Computed values

As measured, CdTe (P63mc) has a band gap of 1.47 eV (film, UV-Vis absorption). GW (G0W0 from PBE) predicts that hexagonal cadmium telluride has a theoretical lowest direct band-gap energy E_dir of 1.260 eV.